Q: What does PBE+D3(BJ) give for K$_3$Cl$_2$Br (No. 71) (remark: doubtful: it includes the strain energy of another functional's geometry)?
A: The ΔH$_f$ is -2.06 eV atom⁻¹.

Q: What does TPSS give for Sr2N (R-3m) (remark: doubtful: it includes the strain energy of another functional's geometry)?
A: The ΔH$_f$ is -0.59 eV atom⁻¹.

Task: estimate the PBEsol result for ordered Na$_{0.75}$Li$_{0.25}$Ge (No. 62).
Answer: ΔH$_f$ -0.19 eV atom⁻¹

Task: estimate the PBE result for AuGa (No. 156).
Answer: ΔH$_f$ -0.07 eV atom⁻¹

Q: What does PET-OMat-S (machine-learned potential) give for TiZrVSi$_6$ (No. 3)?
A: The ΔH$_f$ is -0.46 eV atom⁻¹.

Task: estimate the LDA result for InScO$_3$ (No. 194).
Answer: ΔH$_f$ -2.87 eV atom⁻¹

Q: What does MACE-MPA-0 (machine-learned potential) give for Co2Ag (P4/mmm)?
A: The ΔH$_f$ is 1.14 eV atom⁻¹.

Q: What does MACE-MPA-0 (machine-learned potential) give for Ir$_3$Pb (No. 221)?
A: The ΔH$_f$ is 0.43 eV atom⁻¹.

Task: estimate the r2SCAN+SOC result for ordered Sn$_{0.5}$Ge$_{0.5}$ (No. 186).
Answer: ΔH$_f$ 0.05 eV atom⁻¹

Q: What does PBEsol give for TiPdSi$_2$ (No. 26)?
A: The ΔH$_f$ is -0.56 eV atom⁻¹.

Task: estimate the MACE-MPA-0 (machine-learned potential) result for SrCeO$_3$ (No. 156).
Answer: ΔH$_f$ -3.27 eV atom⁻¹
Experimentally, SrCeO3 (Pnma) has a formation enthalpy of -1687 kJ/mol, or -3.497 eV/atom (298.15 K, solution calorimetry in HCl + KI).

Task: estimate the PBE result for HfZr$_2$TiO$_8$ (No. 65).
Answer: ΔH$_f$ -3.33 eV atom⁻¹

Task: estimate the PBE result for Sc2OSeTe (Cm) (remark: doubtful: it includes the strain energy of another functional's geometry).
Answer: ΔH$_f$ -1.96 eV atom⁻¹

Q: What does PET-OMat-S (machine-learned potential) give for Pb$_3$HfZr$_2$Se$_9$ (No. 156)?
A: The ΔH$_f$ is -0.86 eV atom⁻¹.

Task: estimate the PBE+D3 result for ordered In$_{0.4}$Ga$_{0.6}$P (No. 5).
Answer: ΔH$_f$ -0.35 eV atom⁻¹

Task: estimate the r2SCAN result for rock salt GeS.
Answer: ΔH$_f$ -0.15 eV atom⁻¹
As measured, GeS (orthorhombic, Pnma) has a formation enthalpy of -69 kJ/mol.

Task: estimate the PBE+D3(BJ) result for Mo$_4$S$_2$Se$_3$Te$_3$ (No. 6).
Answer: ΔH$_f$ -0.48 eV atom⁻¹

Q: What does r2SCAN give for Cr2PCl (P4mm) (remark: doubtful: it includes the strain energy of another functional's geometry)?
A: The ΔH$_f$ is -0.06 eV atom⁻¹.

Task: estimate the PBE result for Tl2LiInCl6 (P4/mmm) (remark: doubtful: it includes the strain energy of another functional's geometry).
Answer: ΔH$_f$ -1.22 eV atom⁻¹

Task: estimate the PBE result for CoPdB (No. 69) (remark: doubtful: it includes the strain energy of another functional's geometry).
Answer: ΔH$_f$ 0.01 eV atom⁻¹

Q: What does MACE-MPA-0 (machine-learned potential) give for TaNb2N3 (Cmmm)?
A: The ΔH$_f$ is -0.93 eV atom⁻¹.

Task: estimate the PBEsol result for Pb$_3$Zr$_2$SnO$_9$ (No. 8).
Answer: ΔH$_f$ -2.22 eV atom⁻¹

Q: What does PBE+D3(BJ) give for In$_4$PAs$_2$Sb (No. 6) (remark: doubtful: it includes the strain energy of another functional's geometry)?
A: The ΔH$_f$ is -0.11 eV atom⁻¹.

Task: estimate the r2SCAN result for AuGaNBr (No. 160).
Answer: ΔH$_f$ 0.14 eV atom⁻¹